Computed values

| formula | space group | system | method | remark | highest-frequency Γ mode without LO–TO splitting [cm-1] | experimental value |
|---|---|---|---|---|---|---|
| Au₂AgCoIn₂ | #5 | - | r²SCAN | not the ground state; doubtful: the cell may not be fully relaxed; without LO-TO splitting | 207 | - |
| CsGaTe₂ | #5 | - | r²SCAN | without LO-TO splitting | 240 | - |
| MgCd₂Hg₂Te₅ | #160 | - | PET-OMat-S+D3(BJ) (machine-learned potential) | without LO-TO splitting | 261 | - |
| Mg2Al2S2Se3 | P-3m1 | -4.5% uniaxial strain along [1-100] | PBEsol+D4+SOC | without LO-TO splitting | 573 | - |
| B2 MoAl | - | - | LDA | without LO-TO splitting | 329 | - |
| Cd₅S₃Te₂ | #160 | - | PBEsol | without LO-TO splitting | 285 | - |
| Ba3PdAs4 | Immm | - | r²SCAN | without LO-TO splitting | 219 | - |
| FrK2TaO4 | I-42m | - | PBEsol | without LO-TO splitting | 818 | - |
| In₂GaAl₂Sb₅ | #44 | - | r²SCAN | without LO-TO splitting | 323 | - |
| Hf₂N₂S | #139 | - | PBEsol | without LO-TO splitting | 658 | - |
| Mo₃Ru₂Cu₃ | #115 | - | PET-OMat-S (machine-learned potential) | without LO-TO splitting | 224 | - |
| SrAlO₃ | #221 | +4.5% shear deformation between [110] and [001] | r²SCAN | without LO-TO splitting | 639 | - |
| RbTaAs2 | I-42d | on the lattice of KTaAs2 | PET-MAD-S 1.6 (machine-learned potential) | without LO-TO splitting | 340 | - |
| Rb2Ag2HfS4 | C222 | - | PET-OMat-S (machine-learned potential) | without LO-TO splitting | 360 | - |
| NbRhCo4 | F-43m | - | PET-OMat-S (machine-learned potential) | without LO-TO splitting | 357 | - |
| Nb₃Mo | #71 | - | SevenNet-0 (machine-learned potential) | without LO-TO splitting | 167 | - |
| Cd₇Sn₃ | #12 | - | PET-OMat-S (machine-learned potential) | without LO-TO splitting | 103 | - |
| Rb2SrSnS4 | I-42m | on the lattice of K2SrSnS4 | r²SCAN | without LO-TO splitting | 335 | - |
| BaPt₂In₂ | #139 | at p = 3 GPa | MACE-MPA-0 (machine-learned potential) | without LO-TO splitting | 148 | - |
| Li2Hg2PSb | R3m | -1.5% uniaxial strain along [1-100] | PBEsol | without LO-TO splitting | 302 | - |
| In₄PAsSb₂ | #25 | at p = 1.5 GPa | PET-OMat-S (machine-learned potential) | without LO-TO splitting | 275 | - |
| Zr₂SnS₅Se | #156 | at p = 2 GPa | r2SCAN+D3(BJ) | without LO-TO splitting | 364 | - |
| c-boron nitride | - | - | r2SCAN+rVV10 | without LO-TO splitting | 1047 | highest zone-centre phonon 1054 cm⁻¹ |
| cubic Laves phase NbCr₂ | - | -0.8% axial strain in the [001] direction | PBEsol | without LO-TO splitting | 417 | - |
| Y2IrIn | P4/mmm | - | PBEsol | without LO-TO splitting | 185 | - |
| LiGa2Ge | P4/mmm | - | PBEsol | without LO-TO splitting | 301 | - |
| AgAlS2 | P42/m | - | r²SCAN | without LO-TO splitting | 516 | - |
| SnPbGe₂ | #26 | (001) plane strained biaxially by -1.6% | PET-OMAD-S (machine-learned potential) | without LO-TO splitting | 220 | - |
| TiPtSi | #62 | - | PBEsol | without LO-TO splitting | 452 | - |
| NiAu4In | P4/mmm | on the lattice of NiAu4Ag | r²SCAN | without LO-TO splitting | 221 | - |
| NbPdAl | #107 | - | SevenNet-l3i5 (machine-learned potential) | without LO-TO splitting | 344 | - |
| Sr2ZnO2I2 | C2/m | - | MACE-MPA-0 (machine-learned potential) | without LO-TO splitting | 633 | - |